DFT results

DFT-PBE run on Mg2CdZnO4 [Pm, #6] (remark: doubtful) finished: ⟨ε∞⟩ = 4.106, orientationally averaged refractive index in the long-wavelength limit = 2.026
DFT-PBEsol run on W2Mo2Ge3Si5 [Pm, #6], +2% uniaxial strain along [010] finished: average volume per atom = 14.1 Å^3/atom
DFT-PBE run on K2BiPb3 [R-3m, #166] (remark: doubtful: it includes the strain energy of another functional's geometry) finished: E_f = -0.23 eV per atom
DFT-PBE run on AgCuSn [I4/mmm, #139] finished: electronic density of states near the Fermi level (within about 0.2 eV) = 0.330 states/eV per atom
GLLB-SC run on GeSn2N4 [Pm, #6] finished: theoretical lowest direct band-gap energy E_dir = 1.300 eV
PBE+D3(BJ) run on SbB5P6 [Amm2, #38], on the lattice of AlB5P6 finished: electronic density of states near the Fermi level (within about 0.4 eV) = 0.282 states/eV per atom
rev-vdW-DF2 run on ordered WS1.5Se0.5 [P-6m2, #187], on the lattice of Zr2S3Se finished: electronic density of states near the Fermi level (within about 0.4 eV) = 0.171 states/eV per atom
PBE+U run on Gd2Fe17B3 [R-3m] finished: total magnetic moment per atom = 0.93 μB/atom
PET-OMat-S (machine-learned potential) run on ordered W0.5Mo0.5 [Ama2, #40] finished: average volume per atom = 16.2 Å^3/atom
DFT-PBE run on Ge3SiO8 [P2/m], +1.6% uniaxial strain along [001] finished: E(ε) − E(0) = 1.266 meV per atom, uniaxial stress (tension positive) = 3.150 GPa
DFT (LDA) run on ordered In0.5Al0.5N [P3m1, #156], +1.5% biaxial strain in the (0001) plane finished: theoretical lowest direct band-gap energy E_dir = 1.116 eV [expt.: In0.5Al0.5N (alloy, wurtzite, P63mc): optical gap 2.56 eV (film, sputtered on sapphire, degenerate n-type 10^20-10^21 cm-3, Burstein-Moss shifted)]
AM05 run on 2H-copper indium oxide [P63/mmc, #194], +1% uniaxial strain along [0001] finished: E(ε) − E(0) = 0.820 meV per atom
PET-OMat-S (machine-learned potential) run on LaAlGe [I41md] finished: average volume per atom = 23.7 Å^3/atom [expt.: volume 23.23 Å³/atom (diffraction)]
DFT (LDA) run on YIn2N3 [P-3m1] (remark: doubtful) finished: ⟨ε∞⟩ = 9.415, orientationally averaged refractive index in the long-wavelength limit = 3.068
DFT-PBEsol run on Li4BaMgSi2 [Pmm2, #25], -3.6% biaxial strain in the (100) plane, other dimensions held (remark: doubtful: the average over energy may be far from the value at the Fermi level itself, and can even change the other way) finished: electronic density of states near the Fermi level (within about 0.2 eV) = 0.163 states/eV per atom
DFT-PBEsol run on CsCl-type TiRu finished: bulk modulus K = 238 GPa
GLLB-SC run on RbNaPb2Cl6 [P4/mmm, #123] finished: theoretical energy band gap = 2.90 eV
DFT-PBE run on ordered Ge1.5Si1.5N4 [R-3m, #166], +1% biaxial strain in the (0001) plane finished: strain along the (0001) plane normal = -0.257 %
PET-OMat-S (machine-learned potential) run on CaMgNH [C2] finished: average volume per atom = 13.4 Å^3/atom
PET-OMat-S (machine-learned potential) run on Mn2SiWO7 [Cm, #8] finished: GH = 40.13 GPa, Hill-averaged Young's modulus = 105.7 GPa, isotropic Poisson ratio (VRH) = 0.317, polycrystalline P-wave velocity = 5.547 km s⁻¹, vt (polycrystal) = 2.870 km s⁻¹, Debye temperature from elastic wave velocities = 402.3 K
GW (G0W0 from LDA) run on BN (boron nitride) [F-43m, #216], +3% uniaxial strain along [111] finished: theoretical lowest direct band-gap energy E_dir = 10.02 eV [expt.: BN (hexagonal (layered), P63/mmc): smallest direct gap 6.42 eV (film, 300 K, photocurrent excitation spectroscopy)]
DFT (LDA) run on WMoS2Te2 [Cm, #8] finished: average volume per atom = 21.0 Å^3/atom
DFT-PBEsol run on InAl2As2Bi [P3m1, #156] finished: bulk modulus K = 50 GPa
GFN1-xTB (tight binding) run on hexagonal-diamond germanium [P63/mmc, #194], +2.4% biaxial strain in the (0001) plane finished: lowest q = 0 optical phonon frequency ν_opt (minus sign if imaginary) = 50.36 cm⁻¹
DFT-PBE run on SrMnO3 [I4/mcm] finished: maximum local spin moment = 2.525 Bohr magnetons [expt.: SrMnO3 (cubic perovskite, Pm-3m): ordered moment 2.6 μB (for Mn)]
rigid-ion Morse (force field) run on Mg2TiGeO6 [R3], -1% uniaxial strain along [0001] finished: average volume per atom = 10.2 Å^3/atom
DFT-PBE run on AlInPAs [R3m], +0.8% biaxial strain in the (11-20) plane finished: me* = 0.07 m_e
MEAM (force field) run on MnFe2Co2 [Fmmm, #69], +1.5% biaxial strain in the (001) plane (remark: doubtful: it relaxed to a cell whose proportions differ from the given one's by over 8%) finished: average volume per atom = 11.7 Å^3/atom
DFT-PBEsol run on Li5SbO5 [C2/m], -1.5% uniaxial strain along [001] finished: average volume per atom = 9.6 Å^3/atom [expt.: unstrained Li5SbO5 (C2/m): volume 9.64 Å³/atom (diffraction)]
DFT-PBEsol run on Na2VNO6 [R32, #155] finished: average volume per atom = 13.7 Å^3/atom
SevenNet-0 (machine-learned potential) run on NiCuAl2 [P3m1, #156] (remark: without LO-TO splitting) finished: highest Γ-point phonon frequency = 385 cm⁻¹
DFT-PBE run on Rh3AgB4 [Pmm2, #25] finished: lattice parameter along the a axis = 3.585 angstrom, unit cell dimension b = 3.785 angstrom, c = 6.306 angstrom, theoretical density = 8.922 g/cm³, mean nearest-neighbor separation = 2.073 angstrom, shortest bond length from Ag to its first coordination sphere = 2.362 angstrom